Computed values

Calculations on beta-GaS [P63/mmc] with DD-PBE0 yield a calculated direct gap Eg,dir of 2.864 eV. In experiments on it, the smallest direct gap is 2.79 eV (powder, diffuse reflectance).
Calculations on CdZn3S2Se2 [#160] (with the lattice vectors of MgZn3S2Se2) with DD-r2SCANH yield a calculated direct gap Eg,dir of 2.389 eV.
Calculations on zircon-type scandium orthovanadate [#141] (under 6 GPa pressure) with HISS yield a calculated direct gap Eg,dir of 5.106 eV. In the lab, ScVO4 (I41/amd) at ambient pressure shows an optical gap of 3.49 eV (77 K, lowest band of the luminescence excitation spectrum).
With DD-RSH-CAM, we obtain for AsNO [#145] a calculated direct gap Eg,dir of 5.174 eV.
With HSE06+D3(BJ), we obtain for Bi3S3O2 [#139] ((001) in-plane biaxial strain of +2.4%, no out-of-plane cell relaxation) a calculated direct gap Eg,dir of 0.854 eV, an E_strain of 16.75 meV atom⁻¹ and a direction-averaged in-plane stress σip (positive for tension) of 5.342 GPa.
With DFT-HSE06, we obtain for ScAlN2 [#129] (under 1.5 GPa pressure) a calculated direct gap Eg,dir of 1.276 eV.
With DFT-PBEsol, we obtain for Fr2NbSeCl5 [#107] (uniaxial strain ∥ [001]: +3%, transverse dimensions constant) a calculated direct gap Eg,dir of 1.710 eV.
With TASK, we obtain for Ba3Mg2Cu2As4 [#164] a calculated direct gap Eg,dir of 1.315 eV.
Calculations on AlBN2 [#26] with LC-ωPBE yield a calculated direct gap Eg,dir of 11.67 eV.
With HISS+SOC, we obtain for BeLiVO4 [#82] a calculated direct gap Eg,dir of 6.130 eV.
Calculations on InAl3PAs3 [#156] with DFT-HSE06 yield a calculated direct gap Eg,dir of 1.865 eV.
Calculations on SrGaAlS4 [#125] (with the lattice vectors of BaGaAlS4) with DFT-HSE06 yield a calculated direct gap Eg,dir of 4.038 eV.